We ran PBE+D4 on rhombohedral aluminum(III) oxide (Al2O3) in No. 160 (-2.4% uniaxial deformation along [0001]) and found that its mean electron mass is 0.37 electron masses.
When monoclinic GeSi5N8 in No. 6 (+1.12% shear, axes [001] and [010]) is calculated with GGA-PBEsol, the mean electron mass is 0.50 electron masses.
We ran GGA-PBE on corundum-type gallium sesquioxide and found that its mean electron mass is 0.21 electron masses. When Ga2O3 (alpha (corundum, rhombohedral), R-3c) is measured, the electron mass is 0.297 m_e (film, in the basal plane, infrared ellipsometry).
We ran r²SCAN on Y4AsO4Cl in P2/m (+0.5% uniaxial strain along [010]) and found that its mean electron mass is 0.71 electron masses.
We ran GLLB-SC on a sheet of ZnBi2Te4 and found that its mean electron mass is 0.24 electron masses.
We ran r²SCAN on cubic PbZrBa2O6 in No. 225 (ε_biax = -1.5% in the (111) plane) and found that its mean electron mass is 0.38 electron masses.
When tetragonal Sn2HfBa3O9 in No. 123 is calculated with GGA-PBE, the mean electron mass is 0.23 electron masses.
When InGa3B2N6 in P3m1 is calculated with GGA-PBEsol, the mean electron mass is 0.31 electron masses.